Simulation summary

rock-salt RbF (#225), -1% axial strain in the [001] direction
functional: HSE06@PBE
computed smallest direct gap: 7.981 eV
experiment: unstrained RbF (Fm-3m): band gap 10.3 eV

TiMo$_2$S$_8$ (#164)
functional: B1WC
computed smallest direct gap: 0.858 eV